Crystal & Symmetry & Functional & Result & experiment \\
\hline
Ga4AlN5 & Cm & PET-OMat-S+D3(BJ) (machine-learned potential) & VRH shear modulus G 111.5 GPa; VRH Young's modulus 277.5 GPa & - \\
CdZnGa$_{4}$O$_{8}$ & F-43m, No. 216 & DFT-PBEsol & VRH shear modulus G 64.48 GPa; VRH Young's modulus 172.6 GPa; elastic stiffness constant C$_{11}$ 229.8 GPa; elastic stiffness constant C$_{12}$ 152.2 GPa; elastic stiffness constant C$_{44}$ 90.64 GPa & - \\
AuCuSnBi & P3m1, No. 156 & PET-OMat-S (machine-learned potential) & VRH shear modulus G 15.33 GPa; VRH Young's modulus 42.85 GPa; elastic stiffness constant C$_{11}$ 86.71 GPa; elastic stiffness constant C$_{12}$ 64.83 GPa; elastic stiffness constant C$_{13}$ 54.22 GPa; elastic stiffness constant C$_{33}$ 108.5 GPa & - \\
Bi$_{3}$SbSeTe$_{5}$ & Cm, No. 8 & PET-OMat-S+D3(BJ) (machine-learned potential) & VRH shear modulus G 18.06 GPa; VRH Young's modulus 46.46 GPa; Poisson's ratio from the Hill-averaged bulk and shear moduli 0.286; polycrystalline longitudinal sound velocity 2.835 km s⁻¹; speed of sound (shear waves, polycrystal) 1.552 km s⁻¹; θ$_{D}$ from elastic constants 161.5 K & - \\
Zr$_{4}$AlSn & P-6m2, No. 187 & PET-OMAD-S (machine-learned potential) & VRH shear modulus G 50.74 GPa; VRH Young's modulus 131.1 GPa; elastic stiffness constant C$_{11}$ 180.2 GPa; elastic stiffness constant C$_{12}$ 95.99 GPa; elastic stiffness constant C$_{13}$ 44.86 GPa; elastic stiffness constant C$_{33}$ 213.8 GPa & - \\
lonsdaleite Ge & - & PET-MAD-S 1.6 (machine-learned potential) & VRH shear modulus G 38.02 GPa; VRH Young's modulus 94.07 GPa; elastic stiffness constant C$_{11}$ 114.7 GPa; elastic stiffness constant C$_{12}$ 38.55 GPa; elastic stiffness constant C$_{13}$ 22.82 GPa; elastic stiffness constant C$_{33}$ 139.2 GPa & Ge (Fd-3m): shear modulus = 55.3 GPa, Young's modulus = 138 GPa \\
Hf2TiTaO8 & P2/m & SevenNet-l3i5 (machine-learned potential) & VRH shear modulus G 80.11 GPa; VRH Young's modulus 210.0 GPa; Poisson's ratio from the Hill-averaged bulk and shear moduli 0.311; polycrystalline longitudinal sound velocity 5.986 km s⁻¹; speed of sound (shear waves, polycrystal) 3.138 km s⁻¹; θ$_{D}$ from elastic constants 454.6 K & - \\
B3 AlSb & - & DFT-PBE & VRH shear modulus G 29.22 GPa; VRH Young's modulus 73.09 GPa; elastic stiffness constant C$_{11}$ 76.51 GPa; elastic stiffness constant C$_{12}$ 35.12 GPa; elastic stiffness constant C$_{44}$ 36.81 GPa & shear modulus = 31.1 GPa (zincblende, isotropic polycrystal average), Young's modulus = 79.4 GPa (zincblende, isotropic polycrystal average), C11 = 87.7 GPa, C12 = 44.27 GPa (single crystal, 300 K), C44 = 41.55 GPa (sphalerite, 300 K, ultrasonic wave propagation) \\
LuSi$_{2}$NbO$_{8}$ & I-4m2, No. 119 & MACE-MPA-0 (machine-learned potential) & VRH shear modulus G 88.51 GPa; VRH Young's modulus 231.2 GPa; elastic stiffness constant C$_{11}$ 356.2 GPa; elastic stiffness constant C$_{12}$ 63.92 GPa; elastic stiffness constant C$_{13}$ 131.7 GPa; elastic stiffness constant C$_{33}$ 450.2 GPa & - \\
MgZrH$_{6}$ & R-3m, No. 166 & PET-OMAD-S (machine-learned potential) & VRH shear modulus G 58.77 GPa; VRH Young's modulus 146.2 GPa; elastic stiffness constant C$_{11}$ 205.6 GPa; elastic stiffness constant C$_{12}$ 73.23 GPa; elastic stiffness constant C$_{13}$ 44.14 GPa; elastic stiffness constant C$_{33}$ 143.4 GPa & - \\
In$_{2}$GeSiO$_{7}$ & Cm, No. 8 & SevenNet-l3i5 (machine-learned potential) & VRH shear modulus G 50.49 GPa; VRH Young's modulus 134.4 GPa & - \\
SrCaZr2O6 & Imm2 & SevenNet-l3i5 (machine-learned potential) & VRH shear modulus G 71.93 GPa; VRH Young's modulus 186.1 GPa; Poisson's ratio from the Hill-averaged bulk and shear moduli 0.294; polycrystalline longitudinal sound velocity 7.139 km s⁻¹; speed of sound (shear waves, polycrystal) 3.859 km s⁻¹; θ$_{D}$ from elastic constants 532.5 K & - \\
NbSnBi & Cc & PET-OMat-S (machine-learned potential) & VRH shear modulus G 47.40 GPa; VRH Young's modulus 121.2 GPa; Poisson's ratio from the Hill-averaged bulk and shear moduli 0.278; polycrystalline longitudinal sound velocity 3.980 km s⁻¹; speed of sound (shear waves, polycrystal) 2.207 km s⁻¹; θ$_{D}$ from elastic constants 254.0 K & - \\
Ba4Zr3SnO12 & P4/mmm & rigid-ion Morse (force field) & VRH shear modulus G 101.8 GPa; VRH Young's modulus 255.4 GPa; elastic stiffness constant C$_{11}$ 351.0 GPa; elastic stiffness constant C$_{12}$ 85.57 GPa; elastic stiffness constant C$_{13}$ 86.69 GPa; elastic stiffness constant C$_{33}$ 343.4 GPa & - \\
Li$_{4}$In$_{2}$GaAs & R-3m, No. 166 & MACE-MPA-0 (machine-learned potential) & VRH shear modulus G 11.67 GPa; VRH Young's modulus 31.73 GPa; elastic stiffness constant C$_{11}$ 65.35 GPa; elastic stiffness constant C$_{12}$ 30.71 GPa; elastic stiffness constant C$_{13}$ 19.66 GPa; elastic stiffness constant C$_{33}$ 68.49 GPa & - \\
Rb$_{2}$CaZnF$_{6}$ & P4/mmm, No. 123 & DFT (LDA) & VRH shear modulus G 39.48 GPa; VRH Young's modulus 101.3 GPa; elastic stiffness constant C$_{11}$ 153.8 GPa; elastic stiffness constant C$_{12}$ 33.50 GPa; elastic stiffness constant C$_{13}$ 40.66 GPa & - \\